DFT results

hcp Tl | DFT-LDA | cell volume per atom: 27 A^3/atom; vs observed: volume = 28.57 Å³/atom (297 K, diffraction)
tetragonal BaO2 (I4/mmm) | r²SCAN | cell volume per atom: 17 A^3/atom; vs observed: volume = 16.52 Å³/atom (diffraction)
gamma-MoC (#187), at a pressure of 2.5 GPa | GGA-PBEsol | cell volume per atom: 10 A^3/atom
SnZnSe₂ (#115) | r²SCAN | cell volume per atom: 29 A^3/atom
cubic BAs | SCAN | cell volume per atom: 14 A^3/atom; vs observed: volume = 13.63 Å³/atom (diffraction)
LaGa₂ (#191) | PET-OMAD-S (machine-learned potential) | cell volume per atom: 23 A^3/atom; vs observed: volume = 23.72 Å³/atom (293 K, diffraction)
AgCuAl (#216) | DFT-LDA | cell volume per atom: 16 A^3/atom
ordered Si₀.₅Sn₀.₅ (#166) | GGA-PBEsol | cell volume per atom: 27 A^3/atom
SrZn₂Sb₂ (#164) | GGA-PBEsol | cell volume per atom: 26 A^3/atom; vs observed: volume = 27.06 Å³/atom (diffraction)
α-La | vdW-DF | cell volume per atom: 39 A^3/atom; vs observed: volume = 37.42 Å³/atom (diffraction)
β-LiAl (#227), under biaxial strain of -1% in the (001) plane | PET-OMat-S (machine-learned potential) | cell volume per atom: 16 A^3/atom
MgCN₂ (#166) | GGA-PBE | cell volume per atom: 11 A^3/atom
Li₂PtGa (#216) | GGA-PBEsol | cell volume per atom: 13 A^3/atom; vs observed: volume = 13.97 Å³/atom (diffraction)
Al₂S₃ (#9) | GGA-PBEsol (remark: doubtful) | cell volume per atom: 21 A^3/atom
SbCuS₂ (#156) | r²SCAN | cell volume per atom: 21 A^3/atom; vs observed: SbCuS2 (Pnma): volume = 20.70 Å³/atom (diffraction)
MoPt (Pmma) | GGA-PBE | cell volume per atom: 15 A^3/atom
CsRb3I4 (Pm-3m) | PET-OMAD-S (machine-learned potential) | cell volume per atom: 51 A^3/atom
rock-salt PbSe (Fm-3m), +1.5% uniaxial strain along [001] | PET-OMat-S (machine-learned potential) | cell volume per atom: 30 A^3/atom; vs observed: unstrained PbSe (Fm-3m): volume = 28.67 Å³/atom (298 K, diffraction)
tetragonal Pt₂Si | DFT-LDA | cell volume per atom: 15 A^3/atom; vs observed: volume = 15.49 Å³/atom (diffraction)
zinc-blende AlP (#216), under biaxial strain of -1% in the (001) plane | PBE+D3 | cell volume per atom: 20 A^3/atom
AuIn₂ (#225), +1% strain applied along the [110] axis | GGA-PBE | cell volume per atom: 25 A^3/atom; vs observed: unstrained AuIn2 (Fm-3m): volume = 22.91 Å³/atom (diffraction)
W₂CSi (#25) | GGA-PBE | cell volume per atom: 13 A^3/atom
TiN | DFT-LDA | cell volume per atom: 9 A^3/atom; vs observed: volume = 9.49 Å³/atom (diffraction)
B₂AsSb (#115), under biaxial strain of +2.4% in the (001) plane | PBE+D4 | cell volume per atom: 16 A^3/atom
HfTa₂CN₂ (#156) | GGA-PBEsol | cell volume per atom: 11 A^3/atom
zinc-blende BP (F-43m), +1.5% biaxial strain in the (001) plane | GGA-PBEsol | cell volume per atom: 12 A^3/atom; vs observed: unstrained BP (F-43m): volume = 11.68 Å³/atom (diffraction)
gamma-CuTi-type TiAg | vdW-DF-C09 | cell volume per atom: 17 A^3/atom; vs observed: TiAg (P4/mmm): volume = 17.17 Å³/atom (diffraction)
ordered ZnS₀.₅Se₀.₅ (#156) | DFT-LDA | cell volume per atom: 20 A^3/atom
O3-NaScO₂ | vdW-DF-C09 | cell volume per atom: 12 A^3/atom; vs observed: volume = 11.77 Å³/atom (diffraction)
ZrSiC₂ (#156) | GGA-PBE | cell volume per atom: 13 A^3/atom
RbO3Br (R3m) | MACE-MPA-0 (machine-learned potential) (remark: doubtful: it relaxed to a cell whose proportions differ from the given one's by over 8%) | cell volume per atom: 20 A^3/atom
hexagonal-diamond Ge (#194) | PET-OMAD-S (machine-learned potential) | cell volume per atom: 23 A^3/atom; vs observed: Ge (Fd-3m): volume = 22.63 Å³/atom (diffraction)